First-principles data

DFT (r2SCAN) run on cubic GaNiFeMn (F4̄3m), pressurized to 2.5 GPa finished: lattice constant a = 5.693 Å, density = 8.613 g/cm³, mean distance to the nearest neighbour = 2.465 Å, shortest distance from Mn to its first shell of neighbours = 2.465 Å, longest distance from Mn to its first shell of neighbours = 2.465 Å, change in volume = -1.328 % [experiment: GaNiFeMn (F-43m) at ambient pressure: a = 5.799 Å (powder X-ray diffraction)]
r²SCAN+D3(BJ) run on monoclinic ordered Hf₀.₅Zr₀.₅S₂ (P2/m) finished: lattice constant a = 5.851 Å, lattice constant b = 3.645 Å, lattice constant c = 6.313 Å, density = 4.908 g/cm³, mean distance to the nearest neighbour = 2.539 Å, β of the conventional cell = 90.01 °
DFT (r2SCAN) run on tetragonal Al₂PtNb (P4/mmm), -0.75% uniaxial strain parallel to [001] finished: lattice constant a = 2.930 Å, lattice constant c = 7.233 Å, density = 9.142 g/cm³, mean distance to the nearest neighbour = 2.695 Å, shortest distance from Nb to its first shell of neighbours = 2.871 Å, longest distance from Nb to its first shell of neighbours = 2.930 Å
DFT (r2SCAN) run on orthorhombic Rh₃V₂ (Immm), pressurized to 8 GPa finished: lattice constant a = 2.699 Å, lattice constant b = 3.532 Å, lattice constant c = 13.78 Å, density = 10.38 g/cm³, mean distance to the nearest neighbour = 2.560 Å, shortest distance from V to its first shell of neighbours = 2.536 Å